compound  symmetry  system  functional  remark  atomic volume [Å³/atom]  observed
cerium manganese boride CeMn₃B₂  P6/mmm  -  DFT (PBEsol)  -  11.4  -
Sc4Se3Te3  R-3m  +1.5% biaxial strain in the (0001) plane  HSE06+D3  -  27.9  -
BaCaAl4O8  Pm  -0.75% biaxial strain in the (100) plane  PET-OMat-S (machine-learned potential)  -  11.6  -
copper zinc chloride Cu₂ZnCl₄  I4̄2m  -  DFT (PBEsol)  -  20.8  -
intermetallic TaAg₈  I4/mmm  P = 6 GPa  MACE-MPA-0 (machine-learned potential)  -  17.2  -
InGa6As6Sb  R3m  at 2 GPa  DFT-LDA  -  22.9  -
Ta4SnC2Se  P-6m2  -  r2SCAN meta-GGA  -  15.3  -
α-chromium  -  +1% isotropic strain within the (001) plane  DFT-LDA  -  11.0  unstrained Cr (Im-3m): volume = 11.99 Å³/atom (diffraction)
barium strontium ruthenium oxide Ba₂SrRuO₆  R3̄  -  DFT (PBEsol)  -  15.2  -
C₁₁H₇N  P2₁  P = 3 GPa  r²SCAN+D3(BJ)  -  8.4  C11H7N (P21) at ambient pressure: volume = 10.20 Å³/atom (100 K, diffraction)
indium aluminum selenide In₂AlSe₄  P4̄2c  -  PET-OMat-S (machine-learned potential)  -  30.3  -
Ba2MnS3  Pnma  -  r2SCAN meta-GGA  not the ground state  27.6  volume = 26.93 Å³/atom (diffraction)
BaBiSbO₆  P312  -  r2SCAN meta-GGA  -  16.7  -
InAl2GaSb3As  Pm  +2% biaxial strain in the (001) plane  DFT (PBEsol)  -  29.5  -
Cu₂HgGeS₂Te₂  C2  -  r2SCAN meta-GGA  -  24.0  -
ordered NbNiGe₀.₅Si₀.₅  Pmc2₁  -  r2SCAN meta-GGA  -  13.8  -
lanthanum gallium oxide La₄Ga₂O  I4/mmm  -  MACE-MPA-0 (machine-learned potential)  -  27.3  -
ScSb₃Se₄Te₂  Cm  -  PET-OMat-S+D3(BJ) (machine-learned potential)  -  27.7  -
ordered Bi₂Se₁.₅Te₁.₅  R3m  under uniaxial strain of +1.6% in the [112̄0] direction  PET-OMat-S+D3(BJ) (machine-learned potential)  -  31.0  -
ordered Ba₀.₅Sr₀.₅AlF₅  Imm2  -  PET-MAD-S 1.6+D3(BJ) (machine-learned potential)  -  14.7  -
LaFCl₂  R3m  -  r²SCAN+D3(BJ)  -  23.8  -
LiMgLa₂Ru₂Si₄  C222  +1.5% isotropic strain within the (001) plane  DFT (PBEsol)  -  18.2  -
InN (indium nitride)  P4₂/mnm  -  DFT-LDA  -  16.0  InN (P63mc): volume = 15.39 Å³/atom (diffraction)
calcium palladium phosphide CaPdP  P6₃/mmc  -1% isotropic strain within the (101̄0) plane  PET-OMat-S (machine-learned potential)  -  20.2  -